Computed values

As measured, unstrained CrSb2 (Pnnm) has a volume of 22.59 Å³/atom (diffraction). When CrSb2 (chromium diantimonide) in Fdd2 ((010)-plane biaxial strain: +3%) is calculated with PBE, the cell volume per atom is 24.1 Å³/atom.
We ran PET-OMAD-S (machine-learned potential) on Ge2HfSiN4O2 in P1 and found that its cell volume per atom is 14.7 Å³/atom.
When NbTiN2 in P-6m2 is calculated with PBE, the cell volume per atom is 10.3 Å³/atom.
We ran PBE on PbSnGe2 in P-4m2 and found that its cell volume per atom is 31.9 Å³/atom.
When MnPdCoNi5 in Pmm2 is calculated with PBEsol, the cell volume per atom is 11.2 Å³/atom.
We ran PET-MAD-S 1.6+D3(BJ) (machine-learned potential) on AlSc2N3 in P-3m1 and found that its cell volume per atom is 10.1 Å³/atom.
When W3MoS8 in Pmm2 (-3.6% biaxial strain in the (010) plane) is calculated with PBE+D3(BJ), the cell volume per atom is 16.3 Å³/atom.
We ran r²SCAN on Ga2Al2SnO8 in C2/m and found that its cell volume per atom is 11.1 Å³/atom.
We ran PET-MAD-S 1.6 (machine-learned potential) on Na2YAuBr6 in Fm-3m and found that its cell volume per atom is 34.6 Å³/atom.
We ran PBEsol on HfZrO4 in P-4m2 and found that its cell volume per atom is 10.9 Å³/atom.
When PbIBr (lead bromide iodide) in P4/nmm is calculated with PET-OMat-S (machine-learned potential), the cell volume per atom is 38.2 Å³/atom.
When Hg2SSe in P3m1 is calculated with BLYP, the cell volume per atom is 30.9 Å³/atom.
When Sn2GeSi in Pmm2 ((001)-plane biaxial strain: +2%) is calculated with LDA, the cell volume per atom is 27.5 Å³/atom.
We ran PBEsol on Zn8Se7Te in R3m (-1.5% uniaxial deformation along [0001]) and found that its cell volume per atom is 22.9 Å³/atom.
When ZrTa4W3C8 in R3m is calculated with PBEsol, the cell volume per atom is 10.9 Å³/atom.
When MnFeNi2P2 in Pmn2_1 is calculated with PET-OMat-S (machine-learned potential), the cell volume per atom is 11.2 Å³/atom.
In the lab, unstrained NiAs2 (Pnnm) shows a volume of 16.29 Å³/atom (diffraction). We ran MACE-MPA-0 (machine-learned potential) on NiAs2 (nickel diarsenide) in Fm-3m (+1.5% uniaxial deformation along [110]) and found that its cell volume per atom is 17.2 Å³/atom.
We ran SevenNet-l3i5 (machine-learned potential) on KBiRu2O6 in Imm2 and found that its cell volume per atom is 12.5 Å³/atom.
When MgCd2Te3 in P3m1 (+2.4% uniaxial deformation along [11-20]) is calculated with PBEsol, the cell volume per atom is 34.2 Å³/atom.
We ran PET-OMAD-S+D3(BJ) (machine-learned potential) on MoSeTe in P-3m1 ((0001)-plane biaxial strain: -1.2%) and found that its cell volume per atom is 20.4 Å³/atom.
We ran r²SCAN on Cu2ZnPbS4 in I-42m and found that its cell volume per atom is 20.6 Å³/atom.
We ran GFN1-xTB (tight binding) on Pb6OTe5 in C2/m ((001)-plane biaxial strain: -1.2%) and found that its cell volume per atom is 26.5 Å³/atom.
When TlGaTi2S6 in Pmm2 is calculated with PBEsol (remark: doubtful), the cell volume per atom is 22.7 Å³/atom.
When Al3Ga2P3Sb2 in R3m is calculated with SevenNet-l3i5 (machine-learned potential), the cell volume per atom is 24.1 Å³/atom.
We ran SCAN on B2Te5 in I4/m and found that its cell volume per atom is 26.9 Å³/atom.
We ran PBEsol on CuBiTe2 in P3m1 and found that its cell volume per atom is 31.6 Å³/atom.
We ran PBE+D3(BJ) on Ga8Se5S3 in P3m1 ((0001)-plane biaxial strain: +1%) and found that its cell volume per atom is 23.7 Å³/atom.
Experiment gives unstrained HgBr2 (Cmc21) a volume of 32.73 Å³/atom (diffraction). We ran LDA on HgBr2 in P42/nmc (-1% biaxial strain in the (001) plane) and found that its cell volume per atom is 30.7 Å³/atom.
When Pb2TiZrO6 in P4/mmm is calculated with PBE, the cell volume per atom is 13.6 Å³/atom.
When TaNiSi2 in I4/mmm (pressure: 2.5 GPa) is calculated with PBEsol, the cell volume per atom is 13.1 Å³/atom.
When Al2PAs in R3m (pressure: 1.5 GPa) is calculated with LDA, the cell volume per atom is 20.8 Å³/atom.
When ZrTiGe2 in Pmma (-1% biaxial strain in the (001) plane) is calculated with PBE, the cell volume per atom is 17.7 Å³/atom.